AgScV₂Te₄ (R3m, #160)
functional: DFT-r2SCAN
volume: 26.2 Å³/atom

AlSnSbO₆ (P312, #149)
functional: DFT-r2SCAN
volume: 10.7 Å³/atom

LaMgZnNbN4 (Cc)
functional: DFT-r2SCAN
volume: 14.5 Å³/atom

ScIn₃S₆ (P3̄1c, #163)
functional: DFT-r2SCAN
volume: 32.3 Å³/atom

CaAl₂C₂ (I4/mmm, #139)
functional: DFT-r2SCAN
volume: 13.6 Å³/atom

CuNi3O4 (I4/mcm)
functional: r2SCAN+U
volume: 9.2 Å³/atom

NiTiTe₂ (P3̄m1, #164), nonmagnetic calculation
functional: DFT-r2SCAN
volume: 20.1 Å³/atom

GeSi₇O₁₆ (P3₁21, #152)
functional: DFT-HSE06
volume: 13.2 Å³/atom

La₄O (Pm3̄m, #221)
functional: r2SCAN+rVV10
volume: 27.6 Å³/atom

SnP₂O₇ (P2₁2₁2₁, #19)
functional: DFT-HSE06
volume: 14.0 Å³/atom
measured: SnP2O7 (Pa-3): volume 14.04 Å³/atom (diffraction)

Nb₄As₃Te₂ (R3m, #160)
functional: optB86b-vdW
volume: 20.4 Å³/atom

Rb₄Pt₃S₅ (Fmmm, #69)
functional: DFT-r2SCAN
volume: 26.8 Å³/atom

BaPdC₂ (P4₁, #76)
functional: r2SCAN+rVV10
volume: 17.4 Å³/atom

CsNiTe (Pnma, #62)
functional: DFT-r2SCAN
volume: 34.2 Å³/atom

CaNi₄O₈ (P2₁/m, #11)
functional: r2SCAN+U
volume: 10.2 Å³/atom

Cs3As4OCl6F7 (P1)
functional: DFT-HSE06
volume: 30.8 Å³/atom

cubic Laves phase LaRh₂
functional: DFT-r2SCAN
volume: 18.7 Å³/atom
measured: volume 18.63 Å³/atom (diffraction)

W₃Mn (Fm3̄m, #225)
functional: DFT-r2SCAN
volume: 15.1 Å³/atom

BaMgHgSb₂ (P3m1, #156)
functional: HSE06+D3
volume: 30.3 Å³/atom

HgGaAlGeAs₄ (Pc, #7)
functional: DFT-r2SCAN
volume: 24.0 Å³/atom

KCaSiS₃ (C2/m, #12)
functional: DFT-HSE06
volume: 26.2 Å³/atom

Ba₃LaAgMn₂O₉ (P321, #150)
functional: DFT-r2SCAN
volume: 14.5 Å³/atom

Tl₄SiS₄ (Cc, #9)
functional: HSEsol
volume: 27.3 Å³/atom

RaO (P63/mmc)
functional: DFT-r2SCAN
volume: 22.7 Å³/atom

Pd₈Pt₂Ga (C2/m, #12)
functional: DFT-r2SCAN
volume: 14.8 Å³/atom

MnCoSi₄ (Cmce, #64)
functional: DFT-r2SCAN
volume: 12.4 Å³/atom

AlTi₆N₄ (P6₃/mmc, #194)
functional: DFT-r2SCAN
volume: 11.5 Å³/atom

NiIr₂Zn (I4/mmm, #139)
functional: DFT-r2SCAN
volume: 13.2 Å³/atom

CoGaAl (Pnma, #62)
functional: DFT-r2SCAN
volume: 14.7 Å³/atom

CuHgCdInTe₄ (I4̄, #82)
functional: DFT-r2SCAN
volume: 32.8 Å³/atom

Sc6SbO12 (R-3)
functional: DFT-r2SCAN
volume: 11.4 Å³/atom

SrNi₉ (P6̄, #174)
functional: DFT-r2SCAN
volume: 14.8 Å³/atom